{"formula": "GeSb2Se4", "sg": "I-4m2", "xc": "GGA-PBE", "ΔEf [eV per atom]": -0.16}
{"formula": "GeSi2O6", "sg": "C2", "case": "-2.4% uniaxial strain along [001], other dimensions held", "xc": "GGA-PBE", "remark": "doubtful", "shortest Ge–neighbor distance in the first coordination shell [Å]": 1.750, "maximum first-shell Ge–neighbour separation r_max [Å]": 1.752}
{"formula": "La2SSe2", "sg": "P-6m2", "xc": "GGA-PBEsol", "ΔEf [eV per atom]": -1.74}
{"formula": "Al2GaInN4", "sg": "P3m1", "xc": "MACE-MPA-0 (machine-learned potential)", "atomic volume [A^3/atom]": 12.2}
{"formula": "spinel Ni2ZnO4", "case": "ferromagnetic order", "xc": "DFT-LDA", "calculated bandgap energy [eV]": 0.00}
{"formula": "HfSTe", "case": "sheet", "xc": "r2SCAN meta-GGA", "unit cell dimension a [Å]": 3.823, "average nearest-neighbor distance ⟨dNN⟩ [Å]": 2.663, "vertical distance between the top and bottom atoms [Å]": 3.143}
{"formula": "CuLuH2F2", "sg": "R3m", "xc": "DFT-LDA", "remark": "doubtful", "conduction-band effective mass [m_e]": 0.51}
{"formula": "Pt2Ru2GeSi3", "sg": "Pm", "xc": "SevenNet-0 (machine-learned potential)", "remark": "without LO-TO splitting", "ω_max(Γ) [1/cm]": 353}
{"formula": "FeSi", "sg": "F-43m", "xc": "GGA-PBEsol", "ΔEf [eV per atom]": 0.77, "observed": "FeSi (P213): formation enthalpy -19 kcal/mol (298 K)"}
{"formula": "Ti4TeO3", "sg": "P-6m2", "xc": "GGA-PBE", "atomic volume [A^3/atom]": 12.3}
{"formula": "Na3MnCPO7", "sg": "P21/m", "case": "+1.6% uniaxial strain along [010], other dimensions held", "xc": "MACE-MPA-0 (machine-learned potential)", "strain energy [meV atom⁻¹]": 0.885, "stress along the uniaxial loading direction (positive for tension) [GPa]": 1.362}
{"formula": "Hf2ZrNbO8", "sg": "Pmm2", "case": "-1% biaxial strain in the (001) plane", "xc": "revPBE", "calculated bandgap energy [eV]": 0.00}
{"formula": "NiMnCl2I2", "sg": "Cm", "case": "+0.8% axial strain in the [001] direction", "xc": "rev-vdW-DF2", "highest spin moment of any atom [Bohr magnetons]": 4.352, "strain energy [meV atom⁻¹]": 0.170, "stress along the uniaxial loading direction (positive for tension) [GPa]": 0.344}
{"formula": "TlMnF3", "sg": "Pm-3m", "xc": "r2SCAN meta-GGA", "remark": "not the ground state", "Hill shear modulus [GPa]": 29.46, "Young's modulus (Voigt–Reuss–Hill average) [GPa]": 78.51, "elastic stiffness constant C11 [GPa]": 127.6, "elastic stiffness constant C12 [GPa]": 53.49, "elastic stiffness constant C44 [GPa]": 25.25, "highest spin moment of any atom [Bohr magnetons]": 4.624, "observed": "ordered moment 4.9 μB (cubic perovskite, for Mn, 4.2 K, neutron diffraction)"}
{"formula": "ScInSTe2", "case": "two-dimensional (2D) nanosheet, biaxial in-plane strain ε = -2%", "xc": "GGA-PBEsol", "lowest optical phonon frequency at Γ (imaginary shown as negative) [1/cm]": 28.51}
{"formula": "ZrPtS4", "sg": "P2/m", "case": "+3% uniaxial strain along [010]", "xc": "GW (G₀W₀@PBE)", "calculated smallest direct gap [eV]": 1.331}
{"formula": "BiCrO3", "sg": "P4mm", "xc": "GGA-PBEsol", "remark": "not the ground state", "atomic volume [A^3/atom]": 11.8, "observed": "BiCrO3 (C2/c): volume 11.78 Å³/atom (7 K, diffraction)"}
{"formula": "HgZnSe2", "sg": "R3m", "case": "+2% biaxial strain in the (0001) plane", "xc": "Stillinger-Weber (force field)", "strain energy [meV atom⁻¹]": 6.920, "mean in-plane stress (negative in compression) [GPa]": 2.158}
{"formula": "WZrK2S6", "sg": "P4/mmm", "xc": "PET-MAD-S 1.6 (machine-learned potential)", "atomic volume [A^3/atom]": 23.3}
{"formula": "TiLi2F6", "sg": "P42/mnm", "case": "(001) plane strained biaxially by -3%", "xc": "GGA-PBEsol", "remark": "without LO-TO splitting", "ω_max(Γ) [1/cm]": 704}
{"formula": "ZrW2HfO8", "sg": "P2/m", "xc": "GGA-PBEsol", "atomic volume [A^3/atom]": 11.9}
{"formula": "face-centered cubic Pd", "xc": "GGA-PBE", "average DOS within approximately ±0.2 eV of the Fermi level [states/eV per atom]": 2.249, "⟨vF⟩ [10⁵ m/s]": 2.744, "Hill shear modulus [GPa]": 43.30, "Young's modulus (Voigt–Reuss–Hill average) [GPa]": 119.6, "elastic stiffness constant C11 [GPa]": 200.7, "elastic stiffness constant C12 [GPa]": 152.1, "observed": "shear modulus 43 GPa (polycrystal, coarse-grained, fully dense), Young's modulus 112 GPa (in tension), C11 234.1 GPa (0 K, low-temperature limit), C12 177.1 GPa (single crystal, 293 K, ultrasonic)"}
{"formula": "WC-type NbN", "sg": "P-6m2", "xc": "GGA-PBEsol", "remark": "without LO-TO splitting", "ω_max(Γ) [1/cm]": 548}
{"formula": "TiVSi", "sg": "R3m", "case": "at 3 GPa", "xc": "GGA-PBEsol", "average DOS within approximately ±0.4 eV of the Fermi level [states/eV per atom]": 0.934}
{"formula": "ZrHf4N5", "sg": "R-3m", "xc": "PET-OMat-S (machine-learned potential)", "ΔEf [eV per atom]": -1.81}
{"formula": "GeSSe", "case": "two-dimensional (2D) nanosheet, uniaxially strained in-plane by -1.2%, normal to a shortest lattice vector", "xc": "GGA-PBE", "remark": "doubtful", "vacuum work function [eV]": 5.57}
{"formula": "WCrO6", "sg": "P4/mmm", "case": "-3% biaxial strain in the (001) plane", "xc": "r2SCAN meta-GGA", "remark": "doubtful", "highest spin moment of any atom [Bohr magnetons]": 0.417, "strain energy [meV atom⁻¹]": 50.40}
{"formula": "Nb5C2N3", "sg": "R-3m", "case": "at 4 GPa", "xc": "GGA-PBEsol", "atomic volume [A^3/atom]": 10.6}
{"formula": "LaBa2SbO6", "sg": "C2/m", "xc": "HSE06@PBE", "calculated bandgap energy [eV]": 5.92}
{"formula": "In3NAsSb", "sg": "P3m1", "case": "under 1 GPa", "xc": "GGA-PBEsol", "atomic volume [A^3/atom]": 25.0}
{"formula": "Nb3AsP2", "sg": "Cm", "case": "ordered, space group Cm, 50% unlike pairs", "xc": "GGA-PBEsol", "total energy with respect to the Cm configuration with 42% unlike-atom pairs [meV atom⁻¹]": -0.736}
{"formula": "Li5MgP", "sg": "P4/mmm", "xc": "PET-OMat-S (machine-learned potential)", "bulk modulus B0 [GPa]": 23}